{"formula": "rhombohedral double perovskite lanthanum nickel manganese oxide", "xc": "PBEsol+U", "ε_∞": 6.91, "ionic part of the relative permittivity": 19.7, "refractive index n": 2.63, "linear birefringence": 0.055, "below-bandgap Fresnel reflectance": 0.201, "electronic contribution to the polarizability [Å³ per formula unit]": 18.2}
{"formula": "ZnNi9O10", "sg": "P-1, no. 2", "xc": "r²SCAN+U and HSE06", "ε_∞": 5.02, "ionic part of the relative permittivity": 7.52, "refractive index n": 2.24, "linear birefringence": 0.005, "below-bandgap Fresnel reflectance": 0.147, "electronic contribution to the polarizability [Å³ per formula unit]": 25.2}
{"formula": "Pb3SnTe4", "sg": "Pmn2_1, no. 31", "xc": "r²SCAN and r²SCAN+rVV10", "remark": "has imaginary modes", "ε_∞": 14.5, "refractive index n": 3.80, "linear birefringence": 1.462, "below-bandgap Fresnel reflectance": 0.341, "electronic contribution to the polarizability [Å³ per formula unit]": 61.9, "wavenumber of the highest-lying longitudinal polar phonon [cm^-1]": 144, "measured": "Sn0.25Pb0.75Te (alloy, Fm-3m): electronic permittivity 38 (film, 300 K, infrared reflectivity)"}
{"formula": "K2NiO2", "sg": "I4/mmm, no. 139", "xc": "r²SCAN+U and HSE06", "ε_∞": 2.78, "ionic part of the relative permittivity": 3.23, "refractive index n": 1.67, "linear birefringence": 0.179, "below-bandgap Fresnel reflectance": 0.063, "electronic contribution to the polarizability [Å³ per formula unit]": 8.75}
{"formula": "tri-alpha-PbO2-type zinc tantalate", "xc": "DFT (r2SCAN)", "ε_∞": 5.05, "ionic part of the relative permittivity": 35.4, "refractive index n": 2.25, "linear birefringence": 0.065, "below-bandgap Fresnel reflectance": 0.148, "electronic contribution to the polarizability [Å³ per formula unit]": 14.0}
{"formula": "distrontium diborate", "sg": "P-1, no. 2", "xc": "DFT (r2SCAN)", "ε_∞": 2.69, "ionic part of the relative permittivity": 4.28, "refractive index n": 1.64, "linear birefringence": 0.086, "below-bandgap Fresnel reflectance": 0.059, "electronic contribution to the polarizability [Å³ per formula unit]": 10.8}
{"formula": "AsSeS", "sg": "P2_1, no. 4", "xc": "hybrid DFT (HSE06)", "ε_∞": 6.17, "refractive index n": 2.48, "linear birefringence": 0.171, "below-bandgap Fresnel reflectance": 0.182, "electronic contribution to the polarizability [Å³ per formula unit]": 12.1}
{"formula": "ErBi2O4I", "sg": "P4/mmm", "xc": "DFT (r2SCAN)", "ε_∞": 5.93, "ionic part of the relative permittivity": 18.4, "refractive index n": 2.43, "linear birefringence": 0.174, "below-bandgap Fresnel reflectance": 0.175, "electronic contribution to the polarizability [Å³ per formula unit]": 21.7}
{"formula": "Zr3N4", "sg": "Pnma", "xc": "DFT (r2SCAN)", "ε_∞": 9.66, "ionic part of the relative permittivity": 47.4, "refractive index n": 3.11, "linear birefringence": 0.154, "below-bandgap Fresnel reflectance": 0.263, "electronic contribution to the polarizability [Å³ per formula unit]": 15.4, "measured": "Zr3N4 (phase not stated): refractive index 3.2"}
{"formula": "cesium tetrathiotungstate", "sg": "Pnma, no. 62", "xc": "r²SCAN and r²SCAN+rVV10", "ε_∞": 3.79, "ionic part of the relative permittivity": 2.48, "refractive index n": 1.95, "linear birefringence": 0.036, "below-bandgap Fresnel reflectance": 0.103, "electronic contribution to the polarizability [Å³ per formula unit]": 26.5}
{"formula": "12R-Rb2LiFeF6", "sg": "R-3m", "xc": "hybrid DFT (HSE06)", "ε_∞": 2.22, "refractive index n": 1.49, "linear birefringence": 0.003, "below-bandgap Fresnel reflectance": 0.039, "electronic contribution to the polarizability [Å³ per formula unit]": 9.81}
{"formula": "KMgBO3", "sg": "P2_13, no. 198", "xc": "DFT (r2SCAN)", "ε_∞": 2.37, "ionic part of the relative permittivity": 3.50, "refractive index n": 1.54, "linear birefringence": 0.000, "below-bandgap Fresnel reflectance": 0.045, "electronic contribution to the polarizability [Å³ per formula unit]": 5.93}
{"formula": "Ga4Sb3As", "sg": "I-42m, no. 121", "xc": "r²SCAN and r²SCAN+rVV10", "ε_∞": 14.5, "ionic part of the relative permittivity": 1.38, "refractive index n": 3.81, "linear birefringence": 0.015, "below-bandgap Fresnel reflectance": 0.342, "electronic contribution to the polarizability [Å³ per formula unit]": 42.0, "measured": "GaAs0.25Sb0.75 (alloy): electronic permittivity 12.1 (film, 77 K, spectral thermal emittance)"}
{"formula": "thorium tritelluride", "sg": "P2_1/m, no. 11", "xc": "r²SCAN and r²SCAN+rVV10", "ε_∞": 9.73, "ionic part of the relative permittivity": 3.37, "refractive index n": 3.12, "linear birefringence": 1.121, "below-bandgap Fresnel reflectance": 0.265, "electronic contribution to the polarizability [Å³ per formula unit]": 25.4}
{"formula": "K6CdTe4", "sg": "P6_3mc, no. 186", "xc": "hybrid DFT (HSE06)", "ε_∞": 3.91, "refractive index n": 1.98, "linear birefringence": 0.038, "below-bandgap Fresnel reflectance": 0.108, "electronic contribution to the polarizability [Å³ per formula unit]": 50.8}
{"formula": "lanthanum gallium oxide", "sg": "I4/mcm, no. 140", "xc": "DFT (r2SCAN)", "remark": "has imaginary modes", "ε_∞": 4.67, "refractive index n": 2.16, "linear birefringence": 0.063, "below-bandgap Fresnel reflectance": 0.135, "electronic contribution to the polarizability [Å³ per formula unit]": 7.72, "wavenumber of the highest-lying longitudinal polar phonon [cm^-1]": 681}